{"formula": "CePd2Si2", "sg": "I4/mmm, No. 139", "xc": "PW91", "largest single-site spin moment (m_max) [μB]": 0.313, "measured": "ordered moment = 0.62 μB (ThCr2Si2-type tetragonal, for Ce, neutron diffraction)"}
{"formula": "Mg2GeSiO6", "sg": "R3, No. 146", "case": "+4.5% shear strain between [11-20] and [0001]", "xc": "DFT (PBE)", "energy difference ΔE with respect to the unstrained lattice [meV per atom]": 5.194, "σ_shear [GPa]": 3.846}